Computed values

ordered Cd$_{0.75}$Zn$_{0.25}$Se [Pc, monoclinic] / PET-OMAD-S+D3(BJ) (machine-learned potential) / cell volume per atom 25.7 Å^3/atom
L10 NiFe [P4/mmm] / EAM (force field) / cell volume per atom 10.3 Å^3/atom; vs measured: volume = 11.49 Å³/atom (diffraction)
Br$_3$Cl$_3$K$_2$Nb [R3m, rhombohedral] / MACE-MPA-0 (machine-learned potential) / cell volume per atom 32.1 Å^3/atom
HfSnSe4 [C2/m], +3.6% biaxial strain in the (100) plane / PET-OMat-S+D3(BJ) (machine-learned potential) / cell volume per atom 25.9 Å^3/atom
rock-salt BiY / DFT (PBEsol) / cell volume per atom 30.3 Å^3/atom
Ni$_3$Pd [Cmmm, orthorhombic] / EAM (force field) / cell volume per atom 12.1 Å^3/atom
NiO [R-3m, rhombohedral] / DFT (PBE) / cell volume per atom 9.2 Å^3/atom; vs measured: NiO (Fm-3m): volume = 9.11 Å³/atom (diffraction)
MgBi2 [Cmcm] / MACE-MPA-0 (machine-learned potential) / cell volume per atom 29.1 Å^3/atom
AgW$_2$ [Fmmm, orthorhombic], under uniaxial strain of +0.75% in the [100] direction / PET-OMAD-S (machine-learned potential) / cell volume per atom 16.0 Å^3/atom
NSr$_2$ [R-3m, rhombohedral], under uniaxial strain of +2.4% in the [0001] direction / DFT (PBEsol) / cell volume per atom 29.2 Å^3/atom
AsPdSe [Immm, orthorhombic], at 10 GPa / PBE+D3(BJ) / cell volume per atom 16.6 Å^3/atom; vs measured: AsPdSe (P213) at ambient pressure: volume = 18.87 Å³/atom (diffraction)
hexagonal La2O3 [P-3m1] / PBE+D3(BJ) / cell volume per atom 16.2 Å^3/atom; vs measured: La2O3 (Ia-3): volume = 18.62 Å³/atom (diffraction)
Be2Zn3S3Se2 [R3m] / DFT (PBEsol) / cell volume per atom 18.4 Å^3/atom
ordered Ge$_{0.5}$Sn$_{0.5}$O$_2$ [Pmn2$_1$, orthorhombic] / DFT (PBEsol) / cell volume per atom 10.8 Å^3/atom
MgZn4O5 [C2/m], -1% biaxial strain in the (001) plane / r2SCAN meta-GGA / cell volume per atom 9.5 Å^3/atom
AgW$_3$ [P2/m, monoclinic] / EAM (force field) / cell volume per atom 16.7 Å^3/atom
MoP$_4$TaV$_2$ [P-6m2, hexagonal] / DFT (PBE) / cell volume per atom 14.3 Å^3/atom
O$_6$SnSr$_2$Zr [Amm2, orthorhombic] / DFT (PBEsol) / cell volume per atom 13.8 Å^3/atom
La2PbHfO6 [R-3] / PBE+U / cell volume per atom 16.7 Å^3/atom
S$_2$W [P6$_3$/mmc, hexagonal], (0001) in-plane biaxial strain of +3% / r2SCAN+D3(BJ)-ATM / cell volume per atom 19.1 Å^3/atom; vs measured: unstrained S2W (P63/mmc): volume = 17.68 Å³/atom (diffraction)
O$_6$PbSb$_2$ [R3, rhombohedral] / r2SCAN+rVV10 / cell volume per atom 14.4 Å^3/atom; vs measured: O6PbSb2 (P-31m): volume = 14.54 Å³/atom (diffraction)
Ti6SeS5 [P-6m2] / DFT (PBEsol) / cell volume per atom 14.6 Å^3/atom
AlBN2 [P3m1], -3% biaxial strain in the (0001) plane / WC / cell volume per atom 7.8 Å^3/atom
HfO$_4$Sn [P-3m1, trigonal], at 2 GPa / DFT (PBE) / cell volume per atom 29.3 Å^3/atom
Mg2Co3Cu3C2 [P-4m2] / r2SCAN meta-GGA / cell volume per atom 11.2 Å^3/atom
GaInO$_4$Zn [R3m, rhombohedral], under uniaxial strain of -4.5% in the [0001] direction / r2SCAN meta-GGA / cell volume per atom 11.5 Å^3/atom
O$_8$Si$_2$TaZr [Amm2, orthorhombic], at 1.5 GPa / PET-OMat-S (machine-learned potential) / cell volume per atom 12.0 Å^3/atom
BaO$_6$SnSrTi [Pmmm, orthorhombic], at 2.5 GPa / rigid-ion Morse (force field) / cell volume per atom 12.9 Å^3/atom
MnPrSn$_4$ [P2/m, monoclinic] / DFT (PBE) / cell volume per atom 25.8 Å^3/atom
Ag$_2$S [Cmcm, orthorhombic] / DFT (PBE) / cell volume per atom 22.6 Å^3/atom; vs measured: Ag2S (P21/c): volume = 18.90 Å³/atom (diffraction)
Cu2O [Pn-3m], -1.5% uniaxial strain along [001] / rigid-ion Morse (force field) / cell volume per atom 13.0 Å^3/atom; vs measured: unstrained Cu2O (Pn-3m): volume = 12.96 Å³/atom (diffraction)
C$_5$Si$_3$W$_2$ [R3m, rhombohedral], under uniaxial strain of -2% in the [0001] direction / DFT (PBEsol) / cell volume per atom 11.1 Å^3/atom